Computed values

At the vdW-DF2 level, In3Pt2 in P-3m1 shows a cell volume per atom of 23.8 Å3/atom.

According to DFT-PBEsol, Sn2Co in I4/mcm has a cell volume per atom of 17.7 Å3/atom. When it is measured, the volume is 18.42 Å³/atom (diffraction).

At the DFT-PBEsol level, AlRu6Ni in P4/mmm shows a cell volume per atom of 13.1 Å3/atom.

According to SOGGA, PtCu3Al3 in R3m has a cell volume per atom of 13.4 Å3/atom.

According to DFT-PBEsol, SnZnAgNaS4 in I-4 ((100) plane strained biaxially by +1%) has a cell volume per atom of 23.3 Å3/atom.

At the OFR2 level, TaCaO2 in C2/m shows a cell volume per atom of 11.6 Å3/atom.

According to DFT-PBEsol, Mg4PbSSe4 in R3m has a cell volume per atom of 21.2 Å3/atom.

At the DFT-r2SCAN level, CuAu-type InCuS2 ((001) plane strained biaxially by -0.8%) shows a cell volume per atom of 21.1 Å3/atom. Experimentally, unstrained InCuS2 (I-42d) has a volume of 21.22 Å³/atom (diffraction).

According to HSEsol, RuZr2Ge2 in P4/mbm (ε_[110] = -0.5%, uniaxial) has a cell volume per atom of 16.9 Å3/atom.

According to HSE06+D3(BJ), As in C2/m has a cell volume per atom of 20.1 Å3/atom. As measured, As (R-3m) has a volume of 21.53 Å³/atom (diffraction).

According to DFT-r2SCAN, Ga2Ag2La in I4/mmm has a cell volume per atom of 21.1 Å3/atom.

According to r²SCAN+D3(BJ), Bi2Sb2Se3Te3 in R3m (R3m-ordered, unlike-pair fraction 0%) has a cell volume per atom of 30.8 Å3/atom.

According to rev-vdW-DF2, Zr3Te2 in I4/mmm (-3% biaxial strain in the (001) plane) has a cell volume per atom of 24.2 Å3/atom.

According to PET-OMat-S (machine-learned potential), Fe2B in I4/mcm has a cell volume per atom of 9.0 Å3/atom. Measurements on it find a volume of 9.24 Å³/atom (diffraction).

According to DFT (LDA), GaAl in Cmcm has a cell volume per atom of 17.6 Å3/atom.

At the DFT-HSE06 level, Zn2OCl2 in Fddd shows a cell volume per atom of 17.5 Å3/atom.

According to PET-OMat-S (machine-learned potential), Sn2Ge3Se2Te3 in Imm2 (ε_[001] = -1.5%, uniaxial) has a cell volume per atom of 28.3 Å3/atom.

At the DFT-PBEsol level, Sn3Ba4Ge9 in Cm (ε_[001] = -1.6%, uniaxial) shows a cell volume per atom of 25.0 Å3/atom.

At the SevenNet-l3i5 (machine-learned potential) level, Ba2MnGa2O6 in R-3m shows a cell volume per atom of 16.5 Å3/atom.

According to BEEF-vdW, C18H12Br4 in P-1 (at 6 GPa) has a cell volume per atom of 10.4 Å3/atom.

According to DFT-r2SCAN, GaAu2Mg2 in Immm ((010) plane strained biaxially by +1%) has a cell volume per atom of 18.9 Å3/atom.

At the MACE-MPA-0 (machine-learned potential) level, Cu2La2O5 in Pbam ((001) plane strained biaxially by -2.4%) shows a cell volume per atom of 12.2 Å3/atom. Measurements on unstrained Cu2La2O5 (Pbam) find a volume of 12.53 Å³/atom (diffraction).

According to HISS, NiTl2Cl5 in I4mm has a cell volume per atom of 28.9 Å3/atom.

According to DFT-PBEsol, AgLuSrSSe2 in Cmcm has a cell volume per atom of 23.0 Å3/atom.

According to optPBE-vdW, Y5As in R-3m has a cell volume per atom of 31.3 Å3/atom.

According to CHGNet 0.3.0 (machine-learned potential), SnAlPd2 in P2_1/c has a cell volume per atom of 17.9 Å3/atom.

At the DFT-r2SCAN level, CsKInBi in R3m shows a cell volume per atom of 44.1 Å3/atom.

According to PET-OMat-S (machine-learned potential), Co2B in I4/mcm (ε_[110] = -0.5%, uniaxial) has a cell volume per atom of 8.6 Å3/atom. In the lab, unstrained Co2B (I4/mcm) shows a volume of 8.85 Å³/atom (diffraction).

At the PET-OMAD-S (machine-learned potential) level, Zn3N2 in P6_3/mmc shows a cell volume per atom of 11.5 Å3/atom.

According to DFT-r2SCAN, Pb7S5Se2 in R-3m (at 6 GPa) has a cell volume per atom of 25.1 Å3/atom.

According to DFT-PBEsol, CrInFBrCl in Pmm2 (FM) has a cell volume per atom of 21.2 Å3/atom.

At the PET-MAD-S 1.6 (machine-learned potential) level, MoNiAg2Al6 in Amm2 (at 3 GPa) shows a cell volume per atom of 14.7 Å3/atom.